Calculated properties

| formula | space group | system | measured | functional | remark | result |
|---|---|---|---|---|---|---|
| ScIrBi | I4mm | (001) surface | - | r²SCAN+rVV10 | - | surface energy 0.3 J/m² |
| KIO3 | R3c | - | KIO3 (P1): optical gap 4.02 eV (single crystal, 298 K, optical absorption edge) | DFT (r2SCAN) | - | calculated electronic band gap 3.4 eV |
| SrAlSi | P-6m2 | (0001) surface | - | r²SCAN+rVV10 | - | surface energy 1.0 J/m² |
| fluorite-type CoSi2 | Fm-3m | - | volume 12.87 Å³/atom (diffraction) | DFT (r2SCAN) | - | atomic volume 13 Å³ per atom |
| demicheleite-(I) (BiSI) | Pnma | - | band gap 1.63 eV (band-edge photoluminescence peak at room temperature) | DD-RSH-CAM with spin-orbit coupling | - | calculated electronic band gap 1.9 eV |
| WS2, doped with 10^17 cm⁻³ Nb, grown at 900 °C with anion share 0 | - | - | - | HSE06 defect energies in mass action | an upper limit | base-10 logarithm of the compensating charge per cubic centimeter 12 |
| TlCdCl3 | Pnma | Na on Cd's site | - | the study of a defect (r²SCAN+rVV10, against HSE06's band edges, with one trapped carrier's self-interaction removed) | - | defect formation energy at mid-gap under the most favorable growth conditions -0.48 eV; photon energy at the emission maximum 2.40 eV; defect capture barrier Eb (classical) 1.46 eV |
| B-doped Si (10^20.25 cm⁻³) grown at 700 °C | - | - | - | HSE (25% exact exchange in Si, 33% in Ge) defect energies with mass action | - | log10 p (cm^-3) 20.20; supersaturation Δμ 0.722 eV |
| crystal of GeO₂ grown under hydrogen at 10^0 bar, anion share 1 and a temperature of 900 °C, with aluminum doping of 10^18 per cm³ | - | - | - | Our DFT code (r²SCAN) | hydrogen from H2 or its compound with the anion, whichever gives it the lower chemical potential | EF at 300 K 0.118 eV; base-10 logarithm of the compensating charge per cubic centimeter 14.13; solid solubility as log10(atoms/cm³) 20.30; supersaturation Δμ -1.09 eV |
| SrAuIn | Pnma | (112) surface | - | r²SCAN+rVV10 | - | electron work function 3.4 eV |
| ThRh₂ | P6₃/mmc | - | volume 18.09 Å³/atom (diffraction) | DFT (PBE) | - | atomic volume 19 Å³ per atom |
| RhPtSb | Pnma | - | - | DFT (PBEsol) | - | net spin moment 0.0 μ_B/atom |
| Ni₅GeTe₂(001) | I4/mmm | - | - | DFT (r2SCAN) | - | oxygen adsorption energy calculated with the r²SCAN functional 2.69 eV; adsorption energy of OOH calculated with the r²SCAN functional 4.67 eV; atomic oxygen adsorption energy minus OOH adsorption energy from the r²SCAN meta-GGA -1.97 eV |
| BaSbO₂I | Cmcm | - | - | hybrid DFT (HSE06) | - | calculated direct band gap 3.70 eV |
| Pd₃Te₂(101̄1) | R32 | - | - | DFT (r2SCAN) | - | electron work function 4.7 eV |
| 1.22 µm of AlGaAs2, doped to 1e15 cm⁻³ | - | - | - | VASP (PBE) | - | VBR 39.2 V; log10 of the tunneling current density at breakdown -9.48 A/cm²; field strength for a hole impact ionisation rate of 10⁴ per cm 0.347 MV/cm |